CdSn4S5 [I4/mmm] was studied in SevenNet-l3i5 (machine-learned potential), where its heat of formation equals -0.43 eV per atom.
Within DFT-LDA, IrCo3Si4 [R3] (remark: doubtful: it includes the strain energy of another functional's geometry) is found to have a heat of formation of -0.68 eV per atom.
CdMnSSe [No. 8] was studied in WC (remark: doubtful: it includes the strain energy of another functional's geometry), where its heat of formation equals -0.46 eV per atom.
Within DFT (PBEsol), NiCo2CuAl2 [P-4m2] is found to have a heat of formation of 0.18 eV per atom.
In2Sc5N7 [No. 119] was studied in PET-OMat-S (machine-learned potential), where its heat of formation equals -1.18 eV per atom.
ScNbSiGe [No. 26] was studied in DFT (PBE) (remark: doubtful: it includes the strain energy of another functional's geometry), where its heat of formation equals -0.61 eV per atom.
Within DFT-LDA, antimony trioxide [No. 227] (remark: doubtful: it includes the strain energy of another functional's geometry) is found to have a heat of formation of -1.58 eV per atom. Measurements on it find a formation enthalpy of -708.8 kJ/mol (cubic, 298 K).
Within DFT (PBE), PdNiGe [No. 156] is found to have a heat of formation of -0.30 eV per atom.
Within RPBE, SiO2 [P6222] is found to have a heat of formation of -2.47 eV per atom. In the lab, SiO2 (P3121) shows a formation enthalpy of -910.9 kJ/mol, or -3.147 eV/atom (298 K, Kubaschewski thermochemical tables).
Within DFT-LDA, rock-salt boron nitride (remark: doubtful: it includes the strain energy of another functional's geometry) is found to have a heat of formation of -0.13 eV per atom. Experiment gives BN (hexagonal, P63/mmc) a formation enthalpy of -254.4 kJ/mol, or -1.318 eV/atom (298 K).
Within rev-vdW-DF2, GeSc2SeTe3 [No. 160] is found to have a heat of formation of -0.99 eV per atom.
Within MACE-MPA-0 (machine-learned potential), TiTa3Co8 [P-4m2] is found to have a heat of formation of -0.24 eV per atom.
Fe3Pd5 [No. 6] was studied in MACE-MPA-0 (machine-learned potential), where its heat of formation equals -0.04 eV per atom.
Within revTPSS, MgZn2S2Se [P3m1] (remark: doubtful: it includes the strain energy of another functional's geometry) is found to have a heat of formation of -0.93 eV per atom.
In5Al2SbAs6 [No. 44] was studied in PET-OMAD-S+D3(BJ) (machine-learned potential), where its heat of formation equals -0.15 eV per atom.
Sn2BiTaO6 [I4/m] was studied in LAK (remark: doubtful: it includes the strain energy of another functional's geometry), where its heat of formation equals -1.77 eV per atom.
Al3Ga2As3Sb2 [No. 160] was studied in DFT (PBE), where its heat of formation equals -0.29 eV per atom.
CdSnHg2S4 [No. 47] was studied in PET-MAD-S 1.6 (machine-learned potential), where its heat of formation equals -0.35 eV per atom.
Within DFT (PBEsol), InGaP2 [No. 156] (remark: doubtful: it includes the strain energy of another functional's geometry) is found to have a heat of formation of -0.26 eV per atom.
In2PN [No. 115] was studied in PBEsol+D3(BJ)-ATM, where its heat of formation equals 0.04 eV per atom.
Within SevenNet-0 (machine-learned potential), In6P5As [No. 156] is found to have a heat of formation of -0.21 eV per atom.
Mg2CdZnO4 [No. 99] was studied in DFT-LDA (remark: doubtful: it includes the strain energy of another functional's geometry), where its heat of formation equals -2.15 eV per atom.
Within DFT (PBE), Mg6GaSn [No. 123] is found to have a heat of formation of -0.11 eV per atom.
IrPt7Si8 [No. 6] was studied in r²SCAN+rVV10 (remark: doubtful: it includes the strain energy of another functional's geometry), where its heat of formation equals -0.72 eV per atom.
Within DFT (PBEsol), In3NPAs [Imm2] is found to have a heat of formation of 0.00 eV per atom.
HfSiC2 [No. 160] was studied in vdW-DF (remark: doubtful: it includes the strain energy of another functional's geometry), where its heat of formation equals -0.14 eV per atom.
LiCu3O2 [Pn-3m] was studied in r2SCAN meta-GGA, where its heat of formation equals -0.46 eV per atom.
ZrTi3O8 [Cm] was studied in DFT (PBEsol) (remark: doubtful: it includes the strain energy of another functional's geometry), where its heat of formation equals -3.18 eV per atom.
Within PBE+U, Li3Co4BiO8 [No. 12] is found to have a heat of formation of -1.58 eV per atom.
SnGeSi2O8 [No. 12] was studied in DFT (PBEsol), where its heat of formation equals -2.21 eV per atom.
WSTe [No. 6] was studied in rev-vdW-DF2, where its heat of formation equals -0.46 eV per atom.
Within PW91, In3GaP4 [No. 217] (remark: doubtful: it includes the strain energy of another functional's geometry) is found to have a heat of formation of 0.20 eV per atom.